First-principles data

At the HSE06 level, CaMg₂BiAs in P3m1 shows a calculated band gap of 1.18 eV.

According to PET-OMat-S+D3(BJ) (machine-learned potential), cobalt phosphoselenide (CoPSe) in P2₁3 has an E_form of -0.55 eV atom⁻¹.

At the TM level, VTiCN in P2/m shows an electronic DOS in a window of about ±0.2 eV centered on the Fermi energy of 0.412 states/eV per atom.

According to SG4, Pb₃CdS₂Se₂ in R3m (strained +2.4% in shear between [112̄0] and [11̄00]) has an energy difference ΔE with respect to the unstrained lattice of 1.054 meV per atom and a shearing stress of 0.549 GPa.

At the r²SCAN+SOC level, CaAgCuSi₂ in I4̄m2 (pressure: 3 GPa) shows an electronic DOS in a window of about ±0.2 eV centered on the Fermi energy of 0.262 states/eV per atom.

At the r²SCAN+rVV10 level, ZrRu₄Si₃ in P4/mmm shows a cell volume per atom of 13.4 Å^3/atom.

At the LDA level, tantalum pentoxide (Ta₂O₅) in Cmmm shows a cell volume per atom of 13.5 Å^3/atom. In the lab, Ta2O5 (Pmmm) shows a volume of 12.73 Å³/atom (diffraction).

At the r²SCAN level, Ca₃Si₅ in P6̄2m shows an electronic DOS in a window of about ±0.2 eV centered on the Fermi energy of 0.349 states/eV per atom.

According to GGA-PBEsol, Ir₂RhAl₃ in Cmmm (ε_biax = +2% in the (001) plane, all other strains zero) has a min. optical phonon freq. at Γ (imag. as negative) of 100.9 cm⁻¹.

According to HSE06, Ag2GaAlO4 in I-4 has a calculated minimum direct energy gap of 2.242 eV.

According to r²SCAN, Na2CaGeCl6 in R3 (at 1 GPa) has a volume change of -3.123 %.

According to HSE12, Sc3S2 in R-3m has a cell volume per atom of 19.4 Å^3/atom.

According to PET-OMat-S (machine-learned potential), Rb₂KInI₂Br₂ in P2/m has a bulk modulus of 11 GPa.

According to r²SCAN, LaYAuGe in Amm2 has a ρ(300 K) of 66.7 μΩ·cm.

According to GGA-PBEsol, AlBiO₄ in Cmmm has a cell volume per atom of 11.3 Å^3/atom.

According to r²SCAN, Ag₃VTe₄ in P4̄3m (ε_biax = +2% in the (110) plane, all other strains zero) has a calculated minimum direct energy gap of 0.738 eV.